When Si₄ON₄ (Pmm2, No. 25) is calculated with r²SCAN, the G is 91 GPa and the elastic modulus (E) is 236 GPa.

We ran r²SCAN+U on Co₂TcO₄ (Imma, No. 74) and found that its bipolar splitting is 1 eV.

We ran r²SCAN+rVV10 on La₃OsI₃ (P2₁/m, No. 11) and found that its density ρ is 6.43 g/cm3, its energy relative to the most stable decomposition products is -43 meV per atom, its cohesive energy is 4.90 eV per atom and its Fermi-level density of states is 0.00 per eV per atom.

We ran r²SCAN on Sr₂ZnN₂ (I4/mmm, No. 139) and found that its density ρ is 4.70 g/cm3, its energy relative to the most stable decomposition products is -146 meV per atom and its cohesive energy is 3.65 eV per atom.

We ran r²SCAN+U on Mn₃CrO₈ (P2/m, No. 10) and found that its calculated E_g^dir is 0.46 eV.

We ran r²SCAN+rVV10 on 1T-hafnium disulfide and found that its G is 27 GPa and its elastic modulus (E) is 66 GPa.

We ran r²SCANh on BeScAlS₄ (Pnma, No. 62) and found that its calculated energy band gap is 2.6 eV.

When Hg₉Te₈ (P3m1, No. 156) is calculated with r²SCAN, the density ρ is 7.78 g/cm3, the energy relative to the most stable decomposition products is 53 meV per atom, the cohesive energy is 1.45 eV per atom and the Fermi-level density of states is 0.12 per eV per atom.

We ran HSE on BaCo₂O₄ (Cmc2₁, No. 36) and found that its magnetization M is 0.0 Bohr magnetons per atom.

We ran r²SCAN+rVV10 on Ba₃GaSb₃ (Pnma, No. 62) and found that its volume is 38 Å3/atom.

We ran LDA on Nb₂FeCo₃ (R-3m, No. 166) and found that its maximum local magnetic moment is 0.95 μB, its saturation magnetisation μ_0M_s is 0.25 T, its absolute value of the spin polarization at E_F is 13 % and its E(lowest non-FM order) − E(FM) is 8 meV per magnetic atom.

We ran r²SCAN on KAuSe (Cmcm, No. 63) and found that its magnetization M is 0.0 Bohr magnetons per atom.

Measurements on Fe3O4 (Fd-3m) find an ordered moment of 3.6 μB (single crystal, for Fe, 298 K, B (octahedral) site, possibly 1.2% Ti, room temperature uncertain) and a saturation magnetisation of 0.603 T (bulk value). We ran r²SCAN on iron(II,III) oxide (Fe₃O₄) (Imma, No. 74) and found that its maximum local magnetic moment is 3.61 μB, its saturation magnetisation μ_0M_s is 0.64 T, its absolute value of the spin polarization at E_F is 100 % and its E(lowest non-FM order) − E(FM) is -245 meV per magnetic atom.

We ran the free ion's multiplets on EuReB₄ (Cmmm, No. 65) and found that its free-ion μ_eff of the f ion at 300 K is 3.1 μB.

When BaCd(CO3)2 (R-3c) is calculated with HSE, the calculated E_g^dir is 5.60 eV, the density ρ is 4.39 g/cm3 and the energy relative to the most stable decomposition products is 21 meV per atom.

We ran r²SCAN+U on Tl₂CuMnCl₆ (P4/mnc, No. 128) and found that its maximum local magnetic moment is 4.33 μB, its saturation magnetisation μ_0M_s is 0.19 T and its E(lowest non-FM order) − E(FM) is 2 meV per magnetic atom.

We ran GGA-PBE on MnCo₃P₂ (Pmn2₁, No. 31) and found that its volume is 11 Å3/atom.

We ran r²SCAN on Zr5Al3 (I4/mcm) and found that its G is 58 GPa and its elastic modulus (E) is 147 GPa.

When Cu₂SiTe₃ (C222₁, No. 20) is calculated with r²SCAN, the enthalpy of formation is -0.1 eV per atom.

We ran HSE on LuHCl₂ (P6₃/mmc, No. 194) and found that its calculated energy band gap is 5.6 eV.

When MnOF (P2₁/c, No. 14) is calculated with r²SCAN+U, the volume is 12 Å3/atom.

When cesium hexafluorohafnate (Cs₂HfF₆) (Fm-3m, No. 225) is calculated with r²SCAN, the density ρ is 4.74 g/cm3, the energy relative to the most stable decomposition products is 32 meV per atom and the cohesive energy is 5.13 eV per atom.

We ran r²SCAN on ThCr2Si2-type BaZn₂P₂ and found that its density ρ is 5.15 g/cm3, its energy relative to the most stable decomposition products is 25 meV per atom and its cohesive energy is 3.17 eV per atom.

We ran r²SCAN+rVV10 on vanadium phosphorus trisulfide (VPS₃) (C2/m, No. 12) and found that its density ρ is 3.07 g/cm3, its energy relative to the most stable decomposition products is -42 meV per atom and its cohesive energy is 4.33 eV per atom.

Measurements on CsCdBr3 (P63mc) find a volume of 34.87 Å³/atom (293 K, diffraction). We ran GGA-PBE on hexagonal cesium cadmium bromide and found that its volume is 37 Å3/atom.

When Zr₃Ti₂Si₃ (P6₃/mcm, No. 193) is calculated with GGA-PBE, the calculated energy band gap is 0.0 eV.

We ran r²SCAN on BeW2O7 (R3) and found that its density ρ is 4.83 g/cm3, its energy relative to the most stable decomposition products is 45 meV per atom and its cohesive energy is 6.36 eV per atom.

When SrPbS₂ (P4/mmm, No. 123) is calculated with r²SCAN+rVV10, the enthalpy of formation is -1.6 eV per atom.

When rubidium hexaiodopalladate (Rb₂PdI₆) (Fm-3m, No. 225) is calculated with HSE, the calculated energy band gap is 0.6 eV.

We ran GGA-PBE on Co₇Ir (Fm-3m, No. 225) and found that its density ρ is 10.92 g/cm3, its energy relative to the most stable decomposition products is 33 meV per atom, its cohesive energy is 5.28 eV per atom and its Fermi-level density of states is 1.37 per eV per atom.

When NaFeO₃ (Pnma, No. 62) is calculated with GGA-PBE, the density ρ is 4.31 g/cm3, the energy relative to the most stable decomposition products is 177 meV per atom, the cohesive energy is 4.25 eV per atom and the Fermi-level density of states is 0.13 per eV per atom.

We ran r²SCAN+rVV10 on lithium tetrafluoroborate (LiBF₄) (R-3, No. 148) and found that its G is 22 GPa and its elastic modulus (E) is 55 GPa.